DFT results

## BiF3 (space group P-3c1)
r2SCAN+SOC results
average volume per atom: 13 Å^3/atom
observed: BiF3 (Fm-3m): volume 12.09 Å³/atom (295 K, diffraction)

## Mg5O6V (space group C2/m)
MACE-MPA-0 (machine-learned potential) results
average volume per atom: 10 Å^3/atom

## HgCu4P2 (space group C2/m)
GGA-PBEsol results
average volume per atom: 17 Å^3/atom

## AlSn3V12 (space group Fm-3)
HSE06 hybrid DFT results
average volume per atom: 15 Å^3/atom

## AsBaCu (space group P2_13)
PET-OMAD-S+D3(BJ) (machine-learned potential) results
average volume per atom: 23 Å^3/atom

## Mg4ZnSTeSe3 (space group P1)
SevenNet-l3i5 (machine-learned potential) results
average volume per atom: 27 Å^3/atom

## ordered Hg0.6Zn0.4Se0.2Te0.8 (space group Imm2)
PET-OMAD-S (machine-learned potential) results
average volume per atom: 31 Å^3/atom

## InGa2Y3N6 (space group Amm2)
PET-OMat-S (machine-learned potential) results
average volume per atom: 15 Å^3/atom

## Hf2InZn (space group P4/mmm)
DFT-LDA results
average volume per atom: 18 Å^3/atom

## Cu4PdZn5 (space group P4/mmm)
MACE-MPA-0 (machine-learned potential) results
average volume per atom: 13 Å^3/atom

## ordered CsK0.75Rb0.25HgTe (space group P222)
r2SCAN meta-GGA results
average volume per atom: 41 Å^3/atom

## Li2NiO3 (space group C2/m)
PET-OMat-S (machine-learned potential) results
average volume per atom: 8 Å^3/atom